Simulation summary

With r2SCAN+D3(BJ), we obtain for Sc2CI2 [P-3m1] ((0001) in-plane biaxial strain of -1%) a cell volume per atom of 23 Å³ per atom.
With rev-vdW-DF2, we obtain for SnZr4Se10 [C2/m] a cell volume per atom of 26 Å³ per atom.
Calculations on Pb2Cd3SnTe6 [P3m1] with MS-PBEl yield a cell volume per atom of 31 Å³ per atom.
Calculations on Ta2LaNaO6 [Fm-3m] with r²SCAN yield a cell volume per atom of 13 Å³ per atom.
With r²SCAN, we obtain for AlBSb2 [R3m] ((10-10) in-plane biaxial strain of +1.5%) a cell volume per atom of 24 Å³ per atom.
Calculations on AuRu2Y3 [P4/mmm] with PET-OMat-S (machine-learned potential) yield a cell volume per atom of 21 Å³ per atom.
With r2SCAN+rVV10, we obtain for PbNi6Ti [P4/mmm] a cell volume per atom of 12 Å³ per atom.
With MACE-MPA-0 (machine-learned potential), we obtain for PtCoAl [C2/m] a cell volume per atom of 13 Å³ per atom.
Calculations on Cs2NaYbCl6 [Fm-3m] with HSE06 yield a cell volume per atom of 31 Å³ per atom.
Calculations on AgCu2Ti3S8 [R-3m] with PET-OMat-S (machine-learned potential) yield a cell volume per atom of 18 Å³ per atom.
With rev-vdW-DF2, we obtain for Sn3TaS8 [P-3m1] a cell volume per atom of 22 Å³ per atom.
Calculations on NiSr2SO6 [I4/m] with SevenNet-0+D3(BJ) (machine-learned potential) (remark: doubtful) yield a cell volume per atom of 11 Å³ per atom.
Calculations on ordered MgHf0.5Ti0.5N2 [P-1] (P2/m ordering) with r²SCAN yield a cell volume per atom of 10 Å³ per atom.
Calculations on ordered Ta0.75Nb0.25Mo [P4/mmm] with PBEsol yield a cell volume per atom of 16 Å³ per atom.
Calculations on ordered In0.5Al1.5NAs [Cm] (under an applied pressure of 3 GPa) with PBEsol yield a cell volume per atom of 16 Å³ per atom.
With PET-MAD-S 1.6 (machine-learned potential), we obtain for monoclinic TaBiBa2O6 (-1% uniaxial deformation along [100]) a cell volume per atom of 16 Å³ per atom.
Calculations on LiHg2InSe2S2 [P-4] (+1% biaxial strain in the (001) plane) with r²SCAN yield a cell volume per atom of 26 Å³ per atom.
With LDA, we obtain for InRh2Nb2 [I4/mmm] a cell volume per atom of 16 Å³ per atom.
Calculations on Ni9Y2Mg [R3m] ((10-10) in-plane biaxial strain of +1.5%) with SevenNet-0 (machine-learned potential) yield a cell volume per atom of 14 Å³ per atom.
Experiment gives unstrained C10H6Te2 (P-1) a volume of 13.11 Å³/atom (298 K, diffraction). With rVV10, we obtain for C10H6Te2 [P-1] ((001) in-plane biaxial strain of -3.6%) a cell volume per atom of 12 Å³ per atom.
With SevenNet-l3i5 (machine-learned potential), we obtain for Ga3Al2N3As2 [Cm] a cell volume per atom of 15 Å³ per atom.
Calculations on BClBrI [P21/m] ((010) in-plane biaxial strain of -0.5%) with HSE06+D3 yield a cell volume per atom of 36 Å³ per atom.
With r²SCAN, we obtain for NbPb2BiO6 [Amm2] a cell volume per atom of 17 Å³ per atom.
With PBEsol+U, we obtain for LaNiRuGe2 [I-4m2] a cell volume per atom of 18 Å³ per atom.
Calculations on PbGaPt2Mg4 [P-6m2] with LDA yield a cell volume per atom of 19 Å³ per atom.
Calculations on PdCdCu3 [C2/c] with MACE-MPA-0 (machine-learned potential) yield a cell volume per atom of 14 Å³ per atom.
With PBEsol, we obtain for La2MnFe3As4 [P-4m2] (remark: not the ground state) a cell volume per atom of 17 Å³ per atom.
Calculations on Fe13Ge3 [Pm-3m] ((001) in-plane biaxial strain of +1.5%) with MACE-MPA-0 (machine-learned potential) yield a cell volume per atom of 12 Å³ per atom.
In experiments on CuInSe2 (I-42d), the volume is 24.24 Å³/atom (diffraction). With GAM, we obtain for α-copper indium selenide a cell volume per atom of 27 Å³ per atom.
Calculations on CaSbTe3 [R-3] with LDA yield a cell volume per atom of 33 Å³ per atom.
Calculations on Zr4N2SbS [P-6m2] with HISS yield a cell volume per atom of 16 Å³ per atom.
In the lab, CoCu2Sr2O2S2 (I4/mmm) shows a volume of 15.68 Å³/atom (diffraction). Calculations on CoCu2Sr2O2S2 [I4/mmm] with MACE-MPA-0 (machine-learned potential) (remark: doubtful: it relaxed to a cell whose proportions differ from the given one's by over 8%) yield a cell volume per atom of 16 Å³ per atom.